DFT results

According to HSE06@PBE, ZnSiCS [P3m1] has a calculated minimum vertical band gap of 3.301 eV. According to DFT (PBE), MnCoNi6 [P4/mmm] (+1.5% uniaxial deformation along [001]) has a length of lattice vector a of 3.526 Å, a unit cell dimension c of 7.219 Å, a calculated density of 8.621 g cm⁻³, an average distance from each atom to its closest neighbor of 2.493 Å, a shortest bond length from Ni to its first coordination sphere of 2.492 Å and a longest Ni–X distance (X = first-shell neighbor) of 2.554 Å. According to DFT (PBEsol), ordered Hf0.2Zr0.8O2 [I4/m] (+0.75% (001) biaxial strain) has a length of lattice vector a of 8.057 Å, a unit cell dimension c of 5.043 Å, a calculated density of 7.135 g cm⁻³, an average distance from each atom to its closest neighbor of 2.192 Å, a shortest bond length from O to its first coordination sphere of 2.187 Å and a longest O–X distance (X = first-shell neighbor) of 2.204 Å. At the DFT (PBEsol) level, B3P2As [I-4m2] (-0.5% uniaxial deformation along [100]) (remark: doubtful) shows a CBM effective mass of 0.32 m0. At the DFT (PBEsol) level, ordered Al0.75In0.25P [P-43m] (-1% uniaxial deformation along [001]) (remark: without LO-TO splitting) shows a highest Γ-point phonon frequency of 426 cm-1. According to DFT (PBE), WNiAl2 [Fm-3m] has a lowest zone-centre optic mode frequency (negative when imaginary) of 154.8 cm-1. According to DFT (PBE), K2AuMnCl6 [P-3m1] has a calculated density of 3.281 g cm⁻³, an average distance from each atom to its closest neighbor of 2.674 Å, a length of lattice vector a of 7.029 Å, a unit cell dimension c of 6.419 Å and an avg. NN distance at the K site (12 neighbors) of 3.666 Å. At the DFT-LDA level, ScCu2InO4 [P-3m1] (+2% biaxial strain in the (0001) plane) shows a volume of 13.1 A^3/atom. At the DFT-LDA level, Al3NPAs [P3m1] (+1% biaxial strain in the (0001) plane) shows a strain energy per atom of 2.065 meV per atom and a mean in-plane stress σ∥ (positive = tensile) of 1.904 GPa. According to DFT (PBEsol), ordered Ta0.5Nb0.5P [Cm] (+0.8% (010) biaxial strain) has a longest Ta–X distance (X = first-shell neighbor) of 2.532 Å and a lattice strain perpendicular to the (010) planes of -0.667 %. According to DFT (PBE), Ge2Bi2STe4 [Cm] has a formation energy from the elements of -0.12 eV per atom. At the GFN1-xTB (tight binding) level, NaAg3I4 [P-43m] (+1.5% (001) biaxial strain) shows a directional harmonic mean hole mass ⟨1/mh*⟩⁻¹ of 0.768 m0, a strain energy per atom of 1.220 meV per atom and a mean in-plane stress σ∥ (positive = tensile) of 0.341 GPa. At the DFT (r2SCAN) level, Ta2Zr4CN5 [P3m1] shows a volume of 12.1 A^3/atom. According to WC, TiVO4 [Cmmm] has an average DOS within approximately ±0.2 eV of the Fermi level of 0.466 states/eV per atom, a spin polarization near EF of 99.49 % and a maximum spin magnetic moment on a single atom of 0.910 μ_B. According to PBE+D4, ordered Ga0.8Al0.2P0.4As0.6 [R3m] (-0.75% (0001) biaxial strain) has a volume of 21.5 A^3/atom. At the DFT (PBEsol) level, calcite-type InBO3 [R-3c] ((10-10) plane strained biaxially by -4.5%, remaining dimensions unchanged) shows a CBM effective mass of 0.48 m0. At the SCAN level, tetragonal PbVO3 (AFM stacking of FM (100) layers) shows a maximum spin magnetic moment on a single atom of 0.965 μ_B. According to revPBE, MnIrNiIn [F-43m] has a magnetization M of 1.12 μB/atom. According to DFT (r2SCAN), Sc2Ge2S5 [P-3m1] has a CBM effective mass of 0.43 m0. According to r2SCAN+SOC, Hf2Zr4Ni3Pt3Ge6 [P-4m2] (shear strain of +2.25% between the [100] and [001] directions) (remark: doubtful: it includes the strain energy of another functional's geometry) has a strain energy per atom of 2.522 meV per atom. At the DFT (r2SCAN) level, marcasite RuP2 shows a length of lattice vector a of 5.111 Å, a cell parameter along the b axis of 5.899 Å, a unit cell dimension c of 2.897 Å, a calculated density of 6.199 g cm⁻³, an average distance from each atom to its closest neighbor of 2.272 Å and a shortest bond length from Ru to its first coordination sphere of 2.356 Å. Experiment gives it a = 5.117, b = 5.891, c = 2.871 Å (diffraction, on the paper's own axes) and a density of 6.261 g/cm³ (x-ray). At the PET-OMAD-S (machine-learned potential) level, HfZrO4 [P-4m2] (+2% uniaxial strain along [100]) shows a strain energy per atom of 3.242 meV per atom and a uniaxial stress (+ tensile, − compressive) of 4.764 GPa. At the HSE06@PBE level, HT-clinoenstatite MgSiO3 (constrained to the MgGeO3 lattice) shows a calculated band-gap energy of 5.72 eV. In experiments on unstrained MgSiO3 (enstatite, Pbca), the band gap is 8.8 eV (300 K, normal-incidence specular reflectance). According to HSE06@PBE, ordered W0.5Mo0.5Te2 [P-6m2] has a calculated band-gap energy of 1.12 eV. According to DFT-LDA, β-Si3N4 (relaxed from P63/m) has a calculated band-gap energy of 4.12 eV. Experimentally, Si3N4 (amorphous) has a band gap of 5.0 eV (approximate value). According to PBEsol+D3(BJ), Na2HCl [R-3m] (+1% (10-10) biaxial strain) has a lowest zone-centre optic mode frequency (negative when imaginary) of 145.6 cm-1. According to DFT-LDA, AuAg2In3 [Amm2] (-1% uniaxial deformation along [100]) has a calculated band-gap energy of 0.00 eV. At the DFT (PBEsol) level, stannite-type Cu2CdSnTe4 (+1.2% (001) biaxial strain) shows a length of lattice vector a of 6.264 Å, a unit cell dimension c of 12.06 Å, a calculated density of 6.094 g cm⁻³, an average distance from each atom to its closest neighbor of 2.624 Å, a shortest bond length from Cd to its first coordination sphere of 2.815 Å and a longest Cd–X distance (X = first-shell neighbor) of 2.815 Å. In experiments on unstrained Cu2CdSnTe4 (stannite, I-42m), the density is 6.127 g/cm³ (300 K, X-ray). In experiments on unstrained Cu2CdSnTe4 (tetragonal, I-42m), a = 6.198, c = 12.256 Å. At the DFT (PBE) level, MnFeTi4O8 [F-43m] (-2% (001) biaxial strain) shows an average DOS within approximately ±0.4 eV of the Fermi level of 0.583 states/eV per atom, a spin polarization near EF of -48.79 % and a maximum spin magnetic moment on a single atom of 4.219 μ_B. At the PET-OMat-S (machine-learned potential) level, CoSnSb2 [R3m] shows a compression modulus of 48 GPa. According to MACE-MPA-0 (machine-learned potential), MgCd6O7 [C2/m] has a volume of 13.1 A^3/atom. According to DFT (r2SCAN), Zr3NbO8 [Pmm2] (remark: doubtful: it includes the strain energy of another functional's geometry) has a formation energy from the elements of -3.45 eV per atom.